First-principles data

We ran HSE12s on WTaMo4 [Cmmm] and found that its volume is 15.8 Å³ per atom.

We ran rSCAN on rhombohedral KNaSn2Cl6 [R3, #146] (remark: doubtful: it includes the strain energy of another functional's geometry) and found that its formation energy is -1.53 eV per atom.

When monoclinic Sr2Hf3S8 [C2/m, #12] is calculated with PBEsol (remark: doubtful), the hole mass (harmonic mean over directions) is 0.807 m_e.

When MgCd2ZnTe4 [P-42m] is calculated with PET-OMAD-S (machine-learned potential), the elastic constant C44 is 21.11 GPa, the Poisson's ratio (Hill average) is 0.336, the longitudinal speed of sound in a polycrystal is 3.402 km/s, the transverse speed of sound in a polycrystal is 1.690 km/s and the elastic Debye temperature is 177.1 K.

We ran r²SCAN+SOC on monoclinic ordered W0.75Mo0.25N [Pm, #6] and found that its volume is 11.7 Å³ per atom.

When monoclinic Sr2H4SeS3 [Cm, #8] is calculated with LDA, the volume is 20.3 Å³ per atom.

We ran r2SCAN on monoclinic MgHgZn2Te3Se [Cm, #8] and found that its formation energy is -0.64 eV per atom.

When Fr2ScInI6 [Fm-3m] is calculated with r2SCAN (remark: without LO-TO splitting), the highest zone-center phonon frequency is 193 cm⁻¹.

When hexagonal TaPdCu [P-6m2, #187] is calculated with PBEsol, the volume is 14.4 Å³ per atom.

When Ti3S2Se2Te2 [P3m1] is calculated with BEEF-vdW, the density of states within about 0.2 eV of the Fermi level is 0.424 states/eV per atom.

We ran MS2 on AlB2-type niobium diboride ((10-10) plane strained biaxially by +1.6%, remaining dimensions unchanged) and found that its density of states within about 0.2 eV of the Fermi level is 0.363 states/eV per atom, its mean Fermi velocity is 8.103 10⁵ m/s, its energy relative to the unstrained cell is 10.07 meV/atom and its mean in-plane stress, positive in tension is 10.76 GPa.

We ran LDA on BaNiSn2 [R-3m] (on the lattice of BaPdSn2) and found that its density of states within about 0.2 eV of the Fermi level is 0.422 states/eV per atom and its mean Fermi velocity is 5.359 10⁵ m/s.

When tetragonal V3Mo2Rh [P4/mmm, #123] (lattice parameters set to Ta3Mo2Rh values) is calculated with HSE06, the calculated band gap is 0.00 eV.

When tetragonal BeAuVO4 [I-4, #82] is calculated with LDA, the calculated band gap is 0.88 eV.

We ran rev-vdW-DF2 on cubic antiperovskite Ca3GeO [Pm-3m] and found that its formation energy is -1.71 eV per atom.

When cubic Ba6SnS8 [Fm-3m, #225] is calculated with r2SCAN, the mean electron effective mass is 0.42 electron masses.

We ran DD-RSH-CAM on cubic Rb3SeF [Pm-3m, #221] and found that its calculated smallest direct gap is 3.878 eV.

We ran r2SCAN on tetragonal Hf2MoCu [P4/mmm, #123] and found that its resistivity from phonons at 300 K (in the basal plane) is 26.32 μΩ cm, its resistivity from phonons at 300 K (along c) is 26.08 μΩ cm, its electron-phonon coupling constant λ is 0.616 and its electrons' mean free path at 300 K is 3.910 nm.

We ran HISS on monoclinic CoPt2 [C2/m, #12] and found that its calculated band gap is 0.00 eV.

We ran HSE06 on tetragonal ordered Sr0.25Ca0.75S [P4/mmm, #123] (ε_[110] = +0.75%, uniaxial) and found that its calculated smallest direct gap is 3.426 eV, its energy relative to the unstrained cell is 0.488 meV/atom and its uniaxial stress, positive in tension is 0.848 GPa.

When Sn2Si2Ge [R3m] is calculated with r2SCAN, the volume is 26.3 Å³ per atom.

We ran r2SCAN on rhombohedral Ag5Sn [R32, #155] (remark: without LO-TO splitting) and found that its highest zone-center phonon frequency is 156 cm⁻¹.

When tetragonal BaAgAl [P4/nmm, #129] (lattice parameters set to BaAgSn values) is calculated with PBEsol, the calculated band gap is 0.00 eV.

When monoclinic Ag2SnSeSTe [Cc, #9] is calculated with r²SCANh, the calculated band gap is 1.02 eV.

When tetragonal Y4Ru3Pd [P4/mmm, #123] is calculated with r²SCAN+SOC, the density of states within about 0.2 eV of the Fermi level is 0.500 states/eV per atom.

When rutile SnO2 [P42/mnm] (-1.2% uniaxial strain along [100]) is calculated with TASK, the calculated smallest direct gap is 2.742 eV. In the lab, unstrained SnO2 (P42/mnm) shows a band gap of 3.6 eV (bulk).

When orthorhombic RuCoAl [Cmcm, #63] (-0.8% biaxial strain parallel to (001)) is calculated with PBEsol, the density of states within about 0.2 eV of the Fermi level is 0.928 states/eV per atom, the spin polarisation near the Fermi level is -13.37 %, the largest spin moment on one atom is 1.509 μB, the energy relative to the unstrained cell is 2.216 meV/atom and the mean in-plane stress, positive in tension is -3.437 GPa.

When tetragonal Zn2Cu [P4/nmm, #129] (-3.6% biaxial strain parallel to (001)) is calculated with PBEsol, the volume is 12.8 Å³ per atom.

When trigonal Lu2CuAl3 [P3m1, #156] is calculated with HSE06, the density of states within about 0.2 eV of the Fermi level is 0.309 states/eV per atom.

When cubic ZrRuNiIn [F-43m, #216] is calculated with BEEF-vdW, the volume is 16.8 Å³ per atom.

We ran LDA on cubic MnCo2Sn [Fm-3m, #225] (-1.5% biaxial strain parallel to (001)) and found that its net magnetic moment is 1.25 μB per atom. In experiments on unstrained MnCo2Sn (Fm-3m), the saturation moment per atom is 1.225 μB (polycrystal, 4.2 K, magnetisation at 70 kOe).

We ran HSE06+D3(BJ) on monoclinic ordered Zr0.5Ti0.5Te2 [P2/m, #10] (ε_[001] = -3%, uniaxial) and found that its lowest optical phonon at the zone centre (negative if imaginary) is 80.10 cm⁻¹.